DFT results

At the hybrid DFT (HSE06) level, La2GaIrO6 in P2_1/c shows a calculated band gap Eg of 3.12 eV.

At the hybrid DFT (HSE06) level, Na3CaY3O7 in R3 shows a calculated band gap Eg of 5.91 eV.

At the hybrid DFT (HSE06) level, ordered NaBa1.5Sr1.5CaB3N6 in R-3m shows a calculated band gap Eg of 3.31 eV.

At the r2SCAN+rVV10 level, InSb (indium(III) antimonide) in R-3m shows a calculated band gap Eg of 0.00 eV. Experimentally, InSb (F-43m) has a band gap of 0.16 eV.